Formula; Symmetry; Case; Functional; Atomic volume [Å³ per atom]; observed
SiN2; Pa-3; +2.4% biaxial strain in the (001) plane; r²SCAN; 7.6; -
rhombohedral Sr2PtAl intermetallic; R3m; -1% uniaxial strain along [11-20]; PBEsol; 32.8; -
gallium antimonide (GaSb); -; -1% biaxial strain in the (001) plane; r²SCAN; 28.5; -
hexagonal CaZnSn intermetallic; P63mc; -; r²SCAN; 23.6; volume 23.86 Å³/atom (diffraction)